Simulation summary

Formula, Symmetry, Case, Theory, Remark, Result, lab value
CPtSc3, Imma, "neutral vacancy on the carbon sublattice, supercell of 30 atoms", HISS, -, density of states within about 0.4 eV of the Fermi level 0.546 states/eV per atom, -
Ti4SiC2S, Amm2, -, vdW-DF3-opt2, -, density of states within about 0.4 eV of the Fermi level 0.372 states/eV per atom, -
Ag8Cu4La, C2/m, "gold incorporated on the silver sublattice (14-fold site), substituted fraction x = 1/16", DFT (PBEsol), -, substitution energy -0.4 eV, -
CoV(110) surface, Pm-3m, film 12.1 angstroms in thickness, r2SCAN meta-GGA, doubtful, net magnetic moment 0.6 μB per atom, -
CrGaMg14, P-6m2, -, HSE06 hybrid DFT, -, density of states within about 0.4 eV of the Fermi level 0.309 states/eV per atom; spin polarisation near the Fermi level -6.19 %; largest spin moment on one atom 4.328 μB, -
GeMgPbSe4Sn, Imma, -, r2SCAN meta-GGA, doubtful: the cell and its end members may not have kept one structure, energy of mixing from MgPb2SnSe4 and MgGe2SnSe4 in the Cmmm structure 23.58 meV/atom, -
GeS2Se2Sn, Cm, "atomically thin sheet, 1L nanosheet", rev-vdW-DF2, -, hole mass (harmonic mean over directions) 0.628 m_e, -
AuY2Zn(110) surface, Fm-3m, film 7.5 angstroms in thickness, PET-MAD-S 1.6 (machine-learned potential), -, surface energy 1.1 J/m², -
Ca3STe2(11-20) surface, P-3m1, film 4.3 angstroms in thickness, HSE06 hybrid DFT, -, calculated smallest direct gap 3.107 eV, -
AgGaLa6, C2/m, "platinum incorporated on the silver sublattice, substituted fraction x = 1/4", SevenNet-l3i5 (machine-learned potential), doubtful: it relaxed to a cell whose proportions differ from the given one's by over 8%, substitution energy -1.7 eV, -
B5PAs2Sb2, Imm2, "neutral O interstitial, 50-atom cell, from the pure elements", N12, doubtful: it includes the strain energy of another functional's geometry, formation energy -2.0 eV, -
CaIn2Ni2(110) surface, C2/m, film 11.1 angstroms in thickness, r2SCAN meta-GGA, -, mean distance to the nearest neighbour 2.537 Å; distance between the film's outermost nuclei 10.02 Å; shortest distance between two atoms 2.302 Å, -
β-magnesium molybdate, -, "manganese incorporated on the molybdenum sublattice (site 2 of 2), substituted fraction x = 1/4", HSE06 hybrid DFT, doubtful, calculated widest gap near the Fermi level 2.151 eV, "MgMoO4 (C2/m): optical gap = 4.97 eV (the energy at which the edge's Urbach tails converge, from 100 to 500 K, by optical absorption, on a single crystal)"
Mo2O6V, P4_2/mnm, "neutral vacancy on the oxygen sublattice (site 1 of 2), supercell of 36 atoms", DFT (PBEsol), -, density of states within about 0.4 eV of the Fermi level 0.534 states/eV per atom; spin polarisation near the Fermi level 20.68 %; net spin moment of the cell 3.98 μB; largest spin moment on one atom 0.811 μB, -
Au4Cu5Ni(110) surface, P4/mmm, film 7.9 angstroms in thickness, HSE06 hybrid DFT, doubtful: it includes the strain energy of another functional's geometry, surface energy 1.2 J/m², -
Al2NTi6, P-3m1, "zinc incorporated on the aluminum sublattice, substituted fraction x = 1/6", HSE06 hybrid DFT, "doubtful: the cells may differ in a second way, such as a distortion that only some of them made, so their differences needn't come from the stated change", density of states within about 0.4 eV of the Fermi level 0.580 states/eV per atom, -